formula; symmetry; method; result; experiment
LiBaLaTe3; Cmcm; r2SCAN+rVV10; "mean Bader charge (Li) 0.87 e; mean Bader charge (Ba) 1.44 e; mean Bader charge (La) 1.74 e; mean Bader charge (Te) -1.35 e"; -
HfTiMoAl; F-43m; DFT (r2SCAN); "unscreened plasma energy of free electrons 3.56 eV; lowest plasmon 17.90 eV; sunlight absorbed by an opaque piece 43 %; daylight through a 10 nm film 21 %; mean interband ε2 from 800 to 2500 nm 36"; -
V5Te4; C2/m; DFT (r2SCAN); "states at the Fermi level per eV per atom of its element (V 3d) 0.033; states at the Fermi level per eV per atom of its element (Te 5s) 0.00; states at the Fermi level per eV per atom of its element (Te 5p) 0.008"; -
C2H3MnN9O; P21/c; r2SCAN+rVV10; "energy above hull 230 meV/atom; cohesive energy 4.64 eV/atom; density 2.39 g/cm³"; -
Sb2OF8; C2/m; hybrid DFT (HSE06); "calculated least direct gap 4.30 eV; calculated band gap with spin-orbit coupling 4.31 eV; calculated least direct gap with spin-orbit coupling 4.31 eV"; -
ScPtCu; Cmcm; DFT (r2SCAN); "interband ε2 (3 eV) 12; interband ε2 (5 eV) 13"; -
PtSO4; P42/m; DFT (r2SCAN); "electron density of states mass 9.1 m_e; effective density of conduction states at 300 K 6.9e+20 per cm³; distance to the next conduction band 0.00 eV; hole mass 3.2 m_e; hole density of states mass 5.5 m_e; effective density of valence states at 300 K 3.2e+20 per cm³"; -
dolomite-type MgCd(CO3)2; R-3; DFT (r2SCAN); volume 10.3 Å³ per atom; volume = 10.30 Å³/atom (diffraction)
K2WBr6; I4/m; r2SCAN+U+rVV10 shifted to the HSE06 gap; "refractive index at 589 nm (across c) 2.30; refractive index at 589 nm (along c) 2.04"; -
Mg2B; R3m; DFT (r2SCAN); "mean Bader basin volume (Mg) 16.2 Å³; mean Bader basin volume (B) 14.0 Å³"; -
Zr4Rh3Cu; Pmmm; DFT (r2SCAN); "absorption of a small sphere in water (400 to 700 nm) 20 μm²/μm³; absorption of a small sphere in water (700 to 1350 nm) 4.6 μm²/μm³"; -
Sc3MgN; Pm; DFT (r2SCAN); electrons outside the atoms per formula unit 0.13; -
Fr2(OH)Br; P2_1/m; r2SCAN + spin-orbit coupling; "valence spin splitting 0.00 meV; valence spin splitting coefficient α 0.00 eV Å; conduction spin splitting 0.00 meV; conduction spin splitting coefficient α 0.00 eV Å"; -
Cs2Cu2AuBr6; C2/m; r2SCAN+rVV10; "reflectance (450 nm) 12 %; reflectance (550 nm) 12 %; reflectance (633 nm) 13 %; reflectance (650 nm) 14 %"; -
Li2AgSnF8; Cmmm; DFT (r2SCAN); mean electron mass 43.00 electron masses; -
Sc3Ir7Si4; C2/m; DFT (r2SCAN); bulk modulus 225 GPa; -
BaPdSn2; R-3m; DFT (r2SCAN); states at the Fermi level 0.36 per eV per atom; -
Ca2PoF2; I4/mmm; r2SCAN + spin-orbit coupling; "valence spin splitting 0.00 meV; valence spin splitting coefficient α 0.00 eV Å; conduction spin splitting 0.00 meV; conduction spin splitting coefficient α 0.00 eV Å"; -
VP5O15; Pc; r2SCAN+rVV10; "mean Bader charge (V) 2.34 e; mean Bader charge (P) 3.87 e; mean Bader charge (O) -1.45 e"; -
antifluorite sodium selenide; Fm-3m; r2SCAN+rVV10; "electrons per atom (filled shells, Se 4p) 5.4; band centre from the valence band top (filled shells, Se 4p) -0.65 eV"; -
AgInGaSn; Pmm2; DFT (r2SCAN); "electrons per atom (filled shells, Ag 4d) 9.7; band centre from the Fermi level (filled shells, Ag 4d) -5.37 eV; electrons per atom (filled shells, In 5s) 1.3; band centre from the Fermi level (filled shells, In 5s) -5.32 eV; electrons per atom (filled shells, In 5p) 2.0; band centre from the Fermi level (filled shells, In 5p) -3.63 eV"; -
Y2Au4Zn; C2/m; DFT (r2SCAN); "electrons per atom (filled shells, Y 4d) 2.3; band centre from the Fermi level (filled shells, Y 4d) -2.81 eV; electrons per atom (filled shells, Au 5d) 9.6; band centre from the Fermi level (filled shells, Au 5d) -4.89 eV; electrons per atom (filled shells, Zn 3d) 10; band centre from the Fermi level (filled shells, Zn 3d) -7.58 eV"; -
WMnPt2; P4/mmm; DFT (r2SCAN); "electrons per atom (filled shells, W 5d) 5.0; band centre from the Fermi level (filled shells, W 5d) -3.29 eV; electrons per atom (filled shells, Mn 3d) 5.5; band centre from the Fermi level (filled shells, Mn 3d) -3.39 eV; electrons per atom (filled shells, Pt 5d) 8.9; band centre from the Fermi level (filled shells, Pt 5d) -4.30 eV"; -
Fe3Ir; Pmmn; DFT (r2SCAN); "shear modulus 71.6 GPa; Young's modulus 190 GPa; Poisson ratio 0.33; density 11.9 g/cm³; hydrostatic bulk modulus 186 GPa; universal anisotropy index 2.1"; -